* OZr₂ [P4₂/mnm]: MACE-MPA-0 (machine-learned potential) cell volume per atom 16.5 A^3/atom
* BiSSbSe₂ [Pm]: r2SCAN+D3(BJ) cell volume per atom 27.1 A^3/atom
* SrCaTi2O6 [I-42m]: DFT (PBEsol) cell volume per atom 11.5 A^3/atom
* S₂Sb [C2/m]: r2SCAN+D3(BJ) cell volume per atom 23.9 A^3/atom
* B₂Ni₃Pd [Fmm2]: DFT (PBEsol) cell volume per atom 9.3 A^3/atom
* KPrS₂ [R3̄m]: MS0 cell volume per atom 28.0 A^3/atom [experiment: volume = 27.77 Å³/atom (302 K, diffraction)]
* B₄Co₃Rh₅Zn₄ [P1]: DFT (PBEsol) cell volume per atom 11.0 A^3/atom
* Ag₂F₅Zn [Cmcm]: r2SCAN+SOC cell volume per atom 15.4 A^3/atom
* Ta2RuNi5 [Cmmm]: r2SCAN+rVV10 cell volume per atom 12.3 A^3/atom
* MoRuGe4 [P21/m]: PET-OMAD-S (machine-learned potential) cell volume per atom 15.3 A^3/atom
* KInO2 [P63/mmc]: hybrid DFT (HSE06) cell volume per atom 14.5 A^3/atom
* Ba6S5 [C2/m]: SOGGA11 cell volume per atom 36.4 A^3/atom
* MgSe₄W [P2/c]: AM05 cell volume per atom 23.4 A^3/atom
* Y3Zn2Si4 [C2/m]: r2SCAN+D3(BJ) cell volume per atom 18.8 A^3/atom
* AuCuIn₆La₂ [Amm2]: DFT (r2SCAN) cell volume per atom 24.7 A^3/atom
* BiInO₃ [Pnma]: DFT (PBEsol) cell volume per atom 13.7 A^3/atom [experiment: volume = 13.99 Å³/atom (diffraction)]
* I₂Rb [I4/mmm]: DFT (r2SCAN) cell volume per atom 50.6 A^3/atom
* Al₃CuTi₂W₁₀ [Fmm2]: SevenNet-0 (machine-learned potential) cell volume per atom 15.5 A^3/atom
* IrPt₈ [I4/mmm]: r2SCAN+SOC cell volume per atom 15.2 A^3/atom
* Hg₂MgSTe₃Zn [Pm]: hybrid DFT (HSE06) cell volume per atom 30.6 A^3/atom
* O₄TiV [P2₁2₁2₁]: DFT (PBEsol) cell volume per atom 10.3 A^3/atom
* orthorhombic gersdorffite (AsNiS): SevenNet-0 (machine-learned potential) cell volume per atom 15.2 A^3/atom [experiment: AsNiS (P213): volume = 15.28 Å³/atom (diffraction)]
* SrYMg4Pt2 [Pm]: DFT (r2SCAN) cell volume per atom 23.0 A^3/atom
* Au₃La [P6₃/mmc]: BEEF-vdW cell volume per atom 23.7 A^3/atom
* Hf4ON4 [I4/m]: MACE-MPA-0 (machine-learned potential) cell volume per atom 12.5 A^3/atom
* Ba₂FeO₆Sr [I4/m]: PET-OMat-S (machine-learned potential) cell volume per atom 15.5 A^3/atom
* Mg₂PbSe₂Te [Cmc2₁]: DFT (PBEsol) cell volume per atom 31.1 A^3/atom
* N₃TaZn₂ [C2/m]: DFT (r2SCAN) cell volume per atom 10.5 A^3/atom
* AsRuSe [P2₁/c]: DFT (r2SCAN) cell volume per atom 17.7 A^3/atom
* Hf₅Te₄ [I4/m]: DFT (r2SCAN) cell volume per atom 24.2 A^3/atom
* Gd₂O₂Te [I4/mmm]: DFT (r2SCAN) cell volume per atom 19.8 A^3/atom [experiment: volume = 19.67 Å³/atom (diffraction)]
* In₂PdPt [P4/mmm]: rVV10 cell volume per atom 18.7 A^3/atom